Calculated properties

We ran WC on TiSiO4 (#3) (under +3% shear between [100] and [001]) (remark: doubtful) and found that its electron effective mass m* is 4.73 m_e.
We ran GW (G0W0 from PBE) on TiSi5C6 (#156) and found that its computed bandgap energy is 1.9 eV.
When MnCdC2O6 (#148) is calculated with PBEsol, the C44 is 36.73 GPa, the maximum local spin moment is 4.136 μ_B, the Hill-averaged Poisson ratio is 0.335, the polycrystalline longitudinal sound velocity is 5.974 km/s, the S-wave velocity of the polycrystalline material is 2.977 km/s and the Debye temperature derived from elastic moduli is 451.3 K.
We ran PBE on ordered Ge0.25Si0.75 (#156) (under biaxial strain of +1.5% in the (0001) plane) and found that its mean atomic volume is 22 Å3/atom.
We ran LDA+SOC on BiScO3 (R3c) and found that its computed bandgap energy is 2.7 eV.
We ran LDA on Sc2HgS2Te2 (R3m) and found that its enthalpy of formation is -1.0 eV per atom.
We ran GFN1-xTB (tight binding) on WSeS (#187) and found that its mean atomic volume is 18 Å3/atom.
When WVO4 (#65) is calculated with MACE-MPA-0 (machine-learned potential) (remark: doubtful: it relaxed to a cell whose proportions differ from the given one's by over 8%), the bulk elastic modulus is 186 GPa.
We ran PET-OMAD-S (machine-learned potential) on Mg3Sb2 (P-3m1) and found that its mean atomic volume is 26 Å3/atom. In the lab, it shows a volume of 26.18 Å³/atom (diffraction).
We ran PBEsol on LiPOS (#156) (remark: doubtful) and found that its m_h* (harmonic average over directions) is 0.716 m_e.
When SnZnSe2 (#140) is calculated with PET-OMAD-S (machine-learned potential) (remark: doubtful), the enthalpy of formation is -0.1 eV per atom.
We ran PW91 on NbP (#225) and found that its mean atomic volume is 16 Å3/atom.